DFT results

We ran DFT (r2SCAN) on a neutral Si vacancy defect (Vac_Si) (next to 4 Mo, 5 Si and 1 W) in tetragonal NbWMo2Si8 (I4/mmm) (24-atom cell, from the pure elements) and found that its formation energy is 3.09 eV.
When the (100) surface of La2Sc2BiSb (I4mm) (4.5 Å film) is calculated with DFT (r2SCAN), the DOS within ~0.2 eV of EF is 1.795 states/eV per atom.
When a neutral Sr interstitial in Sr2Ag2NiO2Se2 (I4/mmm) (36-atom cell) is calculated with HSE12s (remark: doubtful: the run may have ended in a false, metastable or unconverged electronic or spin state), the net spin magnetic moment per cell is 2.08 Bohr magnetons and the largest local magnetic moment (spin contribution) is 1.619 Bohr magnetons.
When a neutral interstitial H atom (H_i) in trigonal CsLaPbF6 (P3) (27-atom cell) is calculated with DFT (PBEsol), the net spin magnetic moment per cell is 1 Bohr magnetons and the largest local magnetic moment (spin contribution) is 0.115 Bohr magnetons.
When Zn substituting for Pt (Zn_Pt) in cubic PtAg3 (Pm-3m) (1 in 8) is calculated with PET-OMat-S (machine-learned potential), the substitutional energy is -0.23 eV.
We ran hybrid DFT (HSE06) on a neutral Ba self-interstitial (Ba_i) in cubic Ba2ScZrO6 (Fm-3m) (30-atom cell, from the pure elements) (remark: doubtful: it includes the strain energy of another functional's geometry) and found that its formation energy is 0.76 eV.
When Cd substituting for Si in Ni3Si (Pm-3m) (1 in 8) is calculated with SG4, the substitutional energy is 3.10 eV.
We ran DFT (PBEsol) on the (101) face of tetragonal Co5Ga4Ge (P4/mmm) (11.1 Å film) and found that its net magnetic moment μ is 0.22 μB/atom.
When the (010) face of barytocalcite BaCaC2O6 (10.4 Å film) is calculated with BEEF-vdW, the calculated band gap is 3.70 eV.
When a sheet of GeBi2S2Te2 (R3m) (2 layers) is calculated with DFT (r2SCAN) (remark: doubtful), the workfunction is 3.88 eV.
We ran r2SCAN+rVV10 on Ca substituting for Fe (Ca_Fe) (next to 4 Fe and 4 Ge) in D03 Fe3Ge (1 in 24) and found that its DOS within ~0.4 eV of EF is 0.619 states/eV per atom, its spin polarisation in the vicinity of the Fermi level is -49.55 %, its net spin magnetic moment per cell is 56.47 Bohr magnetons and its largest local magnetic moment (spin contribution) is 2.796 Bohr magnetons.
We ran hybrid DFT (HSE06) on Fe substituting for Ga (Fe_Ga) in chalcopyrite CuGaSe2 (1 in 8) and found that its calculated largest energy gap near the Fermi level is 1.033 eV, its calculated electronic gap between occupied and empty levels is 1.033 eV, its net spin magnetic moment per cell is 5 Bohr magnetons and its largest local magnetic moment (spin contribution) is 3.798 Bohr magnetons. Experiment gives undoped CuGaSe2 (chalcopyrite, I-42d) a band gap of 1.71 eV.
We ran hybrid DFT (HSE06) on the (110) face of tetragonal MnCu3Al4 (P4/mmm) (4.1 Å film) (remark: doubtful) and found that its spin polarisation in the vicinity of the Fermi level is -14.64 %.
When Pd substituting for Ni (Pd_Ni) (site 2 of 2) in monoclinic RuNi4Si10 (C2/m) (1 in 12) is calculated with DFT (PBEsol), the DOS within ~0.4 eV of EF is 0.266 states/eV per atom.
When tetragonal RbSrCl2Br (P4/mbm) is calculated with DFT-LDA, the calculated direct gap Eg,dir is 4.210 eV.
When hexagonal Sc3SnN2 (P63/mmc) is calculated with SG4, the DOS within ~0.4 eV of EF is 0.260 states/eV per atom.
We ran DFT (r2SCAN) on Cu substituting for Bi in SrBi2O6 (P-31m) (1 in 6) and found that its calculated largest energy gap near the Fermi level is 1.024 eV and its calculated electronic gap between occupied and empty levels is 1.024 eV. Experiment gives undoped SrBi2O6 (P-31m) an optical gap of 2.0 eV (diffuse reflectance).
We ran PET-MAD-S 1.6 (machine-learned potential) on As substituting for P (As_P) in tetragonal Hf4FeP (P4/mcc) (1 in 4) and found that its substitutional energy is 0.55 eV.
We ran HLE16 on tetragonal Na3BiO4 (I4/mmm) and found that its strong optical absorption onset E_onset at 10 μm⁻¹ is 1.492 eV, its reflectance at 589 nm is 16.69 %, its n(589 nm) is 2.087, its 589 nm extinction coefficient is 0.701, its n(193 nm) is 1.621 and its 193 nm extinction coefficient is 0.725.
When the (100) face of monoclinic PtTe5 (P2/m) (15.3 Å film) is calculated with vdW-DF3-opt2 (remark: doubtful: it includes the strain energy of another functional's geometry), the specific surface energy is 0.41 J m-2.
When Ca3PtGa3Sn2 (P-62m) is calculated with hybrid DFT (HSE06) (remark: doubtful: it includes the strain energy of another functional's geometry), the heat of formation is -0.67 eV/atom.
When a (001) thin film of Au2Ag3Zn6 (about 10 Å thick (on the ordered crystal's own axes), with Pt for the outermost Au) is calculated with DFT (PBEsol), the average distance from each atom to its closest neighbor is 2.535 Å, the z_max − z_min of the atomic positions is 7.740 Å and the shortest interatomic distance between a substituted site and the remainder of the film is 2.431 Å.
We ran TM on ZrTi2N (Cmmm) and found that its DOS within ~0.4 eV of EF is 0.594 states/eV per atom.
We ran hybrid DFT (HSE06) on a neutral Au vacancy defect (Vac_Au) in trigonal Sc2AuGa3 (P3m1) (36-atom cell) and found that its DOS within ~0.4 eV of EF is 0.269 states/eV per atom.
When tetragonal MgVGe (P4/nmm) is calculated with DFT (PBEsol), the volume per atom is 16.4 Å^3/atom.
We ran DFT (r2SCAN) on the (001) face of monoclinic RbAgS3 (C2/c) (7.0 Å film) and found that its specific surface energy is 0.14 J m-2.
When a neutral Ge antisite on the Si site (Ge_Si) (site 2 of 3) in monoclinic Sn6Ge7Si3 (Pm) (32-atom cell) is calculated with DFT (r2SCAN), the mean outward relaxation of the nearest neighbours around the defect is 0.042 Å and the largest atomic shift in the host crystal is 0.053 Å.
When the (101) face of tetragonal MgSc2Pd3 (P4/mmm) (9.3 Å film) is calculated with DFT (r2SCAN), the workfunction is 3.43 eV.
We ran DFT (r2SCAN) on cubic Cs2PtF6 (Fm-3m) and found that its a-axis length is 9.010 Å. Measurements on it find a = 9.055 Å (X-ray powder diffraction).
We ran DFT (r2SCAN) on the (100) face of monoclinic Pd8AuIn2 (C2/m) (13.4 Å film) and found that its DOS within ~0.2 eV of EF is 0.499 states/eV per atom.
We ran DFT (r2SCAN) on O substituting for F in SrPdF6 (R-3) (1 in 24) (remark: doubtful: it includes the strain energy of another functional's geometry) and found that its substitutional energy is 2.88 eV.
We ran rev-vdW-DF2 on the (100) surface of ScCo2BSi (I4mm) (7.2 Å film) and found that its workfunction is 4.54 eV.